DFT results

crystal	symmetry	case	measured	theory	remark	result
GaRhTi2	Pmmm	-	-	GGA-PBE	doubtful: it includes the strain energy of another functional's geometry	enthalpy of formation -0.56 eV per atom
beta-Si3N4	P63/m	(11-20) biaxial strain, ε = +0.75%	unstrained Si3N4 (P63/m): volume 10.40 Å³/atom (295 K, diffraction)	PBE+D3(BJ)	-	mean atomic volume 10.6 Å³ per atom
HfTiSe4	Pc	-	-	PET-MAD-S 1.6 (machine-learned potential)	-	shear modulus (VRH average) 36.24 GPa; VRH-averaged elastic modulus E 95.40 GPa; Hill-averaged Poisson ratio 0.316; longitudinal sound velocity v_l (polycrystalline) 4.410 km/s; polycrystalline transverse sound velocity 2.287 km/s; Θ_D (elastic) 273.4 K
MgCaGe	F-43m	-	-	SevenNet-l3i5 (machine-learned potential)	-	enthalpy of formation -0.50 eV per atom
NbVO4	P-4m2	-	-	r²SCAN	-	net magnetization 0.33 μ_B/atom
ordered Mg0.5Zn0.5O	P3m1	-	-	PBE+D3	doubtful: it includes the strain energy of another functional's geometry	enthalpy of formation -2.09 eV per atom
ordered Zr0.5Ti0.5Cl4	P2	(001) biaxial strain, ε = +1%	-	r²SCAN+D3(BJ)	doubtful	directionally averaged hole effective mass (harmonic mean) 1.935 m₀
In4NP3	R3m	-3% axial strain along [1-100] at fixed cross-section	-	GGA-PBE	-	average distance from each atom to its closest neighbor 2.401 Å; shortest P nearest-neighbour distance 2.498 Å; maximum distance from P to its first-shell neighbors 2.563 Å
ZrSi5N8	I-4	fixed GeSi5N8 cell	-	GGA-PBE	doubtful	directionally averaged hole effective mass (harmonic mean) 1.545 m₀
cubic AgCs2SbCl6	-	-	volume 30.32 Å³/atom (213 K, diffraction)	GGA-PBE	-	mean atomic volume 31.8 Å³ per atom
Ta2Ga	P63/mmc	-	-	SCAN	-	mean density of states in a window of roughly ±0.2 eV centred on E_F 0.680 states/eV per atom
ThOS	P4/nmm	-	bulk modulus 201 GPa	GGA-PBEsol	-	bulk elastic modulus 147 GPa